Calculated properties

Q: What does Boltzmann equation in r2SCAN+rVV10, with Mg's mass set to 112.4 give for tetragonal magnesium indium tin phosphide MgIn2SnP4 in I-42m (temperature: 300, mass of: Mg, mass: 112.4)?
A: The coherence fraction κC/(κP + κC) at room temperature from r2SCAN BTE calculations with one element's mass modified is 0.33 %, the four-phonon scattering fraction for heat-carrying modes at room temperature from the Boltzmann transport equation with r2SCAN and an altered atomic mass for one element is 15.9 %, the mean free path above which phonons carry half of the heat at room temperature (Boltzmann transport equation, r²SCAN, altered mass for one element) is 430.2 nm, the κL along a at room temperature (BTE, r2SCAN, one element's mass modified) is 30.13 W/(m K), the κL along b at room temperature (r2SCAN, phonon BTE, modified mass for one element) is 30.13 W/(m K) and the lattice thermal conductivity along the c axis at room temperature (BTE, r2SCAN, one element's mass modified) is 30.58 W/(m K).

Task: estimate the DFT (r2SCAN) result for triclinic calcium scandium oxide Ca2Sc4O7 in P-1.
Answer: rigidity modulus 91 GPa and Young modulus 225 GPa

Task: estimate the r2SCAN+rVV10 result for rhombohedral Nb2O3F3 in R-3m.
Answer: signed spin polarisation of the current (majority +, minority −) 0.00 %, rms Fermi velocity 4.74 10⁵ m/s, smallest principal plasma frequency 2.85 eV, product of bulk resistivity and electron mean free path 19.7 10⁻¹⁶ Ω m², resistivity times electron mean free path along the axis where the product is smallest 17.6 10⁻¹⁶ Ω m² and ρλ along the worst axis 25.8 10⁻¹⁶ Ω m²

Q: What does DFT (r2SCAN) give for orthorhombic Si2(CN2)N2 in Cmc21?
A: The calculated band gap is 4.79 eV.

Task: estimate the G₀W₀@r2SCAN (with r2SCAN's spin-orbit coupling added) result for monoclinic ZrSi2O6 in C2/c.
Answer: calculated direct QP gap (G₀W₀+SOC) 8.42 eV and calculated Eg,dir − Eg (G0W0+SOC) 0.14 eV

Q: What does PBEsol with the coupling to phonons give for ZrNbN in P4/nmm?
A: The linear specific heat coefficient is 7.40 mJ/(mol K²).

Task: estimate the DFT (r2SCAN) result for cubic lithium titanium rhodium silicide LiTiRhSi in F-43m.
Answer: volume per atom 13.1 Å3/atom

Q: What does harmonic phonons in HSE06 (as a correction to r2SCAN's) give for Be3SiO5 in P21?
A: The HSE06 mean phonon frequency ⟨ω⟩ is 601 cm^-1, the zero-point vibrational energy calculated with HSE06 is 111.8 meV atom⁻¹, the HSE06 frequency of the lowest cell-doubling zone-boundary mode (imaginary modes shown as negative) is 74 cm^-1 and the phonon ω_max (HSE06) is 1151 cm^-1.

Task: estimate the hybrid DFT (HSE06) result for tetragonal KCaWReO8 in I-4 (temperature: 300).
Answer: HSE06-BTE average κ_lat at room temperature with no isotope scattering 0.67 W/(m K), relative weight of the four-phonon channel in the scattering of phonons that carry heat, from HSE06-based Boltzmann transport at room temperature 23.2 % and phonon mean free path at 50% cumulative lattice thermal conductivity at room temperature (BTE, HSE06) 2.3 nm

Task: estimate the DFT (r2SCAN) result for the (100) face of cubic strontium rhenium oxide Sr4Re6O19 in I23.
Answer: E_surf 1.07 J/m²

Q: What does rev-vdW-DF2 give for Ca11Bi2O11 in I4/mmm?
A: The net spin moment is 0.00 μ_B/atom.

Task: estimate the optB86b-vdW result for Pb4S7 in C2.
Answer: net spin moment 0.00 μ_B/atom

Task: estimate the DFT (r2SCAN) result for the (0001) face of trigonal lithium rhodium germanide LiRh3Ge6 in P-3m1.
Answer: electron work function 3.45 eV

Q: What does r2SCAN+U give for monoclinic potassium copper oxide KCuO2 in C2/m?
A: The formation energy per atom is -1.09 eV/atom.

Q: What does DFT (r2SCAN) give for tetragonal hafnium niobium nitride HfNb4N in I4/mmm?
A: The net spin moment is 0.00 μ_B/atom.

Q: What does DFT (r2SCAN) give for Sc4TiO8 in Amm2?
A: The static dielectric constant ε0 is 23.7.

Task: estimate the r2SCAN+rVV10 result for orthorhombic neodymium telluride Nd2Te3 in Pnma.
Answer: formation energy per atom -1.74 eV/atom
In experiments on Nd2Te3 (phase not stated), the formation enthalpy is -190 kcal/mol (298 K).

Task: estimate the hybrid DFT (HSE06) result for monoclinic RuAsSe in P21/c.
Answer: calculated minimum direct energy gap 1.60 eV

Task: estimate the r2SCANh result for Bi10Ti12O39 in P1.
Answer: calculated band gap 2.54 eV

Q: What does hybrid DFT (HSE06) give for MgZn4O5 in P3m1?
A: The calculated minimum direct energy gap is 2.72 eV.
Experiment gives Zn0.8Mg0.2O (alloy, Fm-3m) a smallest direct gap of 4.73 eV (film, abstract says band gap).

Task: estimate the HSE06+D3 result for TlBiTeSe in R3m.
Answer: formation energy per atom -0.39 eV/atom

Task: estimate the hybrid DFT (HSE06) result for tetragonal TeO2 in P41212.
Answer: calculated minimum direct energy gap 4.89 eV and mass density 4.97 g/cc
Experiment gives TeO2 (alpha-TeO2 (paratellurite), P41212) a smallest direct gap of 3.79 eV (powder, diffuse reflectance spectroscopy). Experiment gives TeO2 (paratellurite, P41212) a density of 6.017 g/cm³ (calculated from X-ray cell).

Task: estimate the Meep, on r2SCAN+D4 result for rhombohedral Hf2Zr2AsN4Br2 in R-3m.
Answer: WGP ER (λ = 248 nm) 51.3 dB and wire-grid transmittance T at λ = 248 nm 40 %

Q: What does r2SCAN+U give for cubic lutetium nickel oxide Lu2Ni2O7 in Fd-3m (temperature: 300)?
A: The lattice thermal conductivity along the c axis at room temperature (BTE, r2SCAN+U) is 8.36 W/(m K).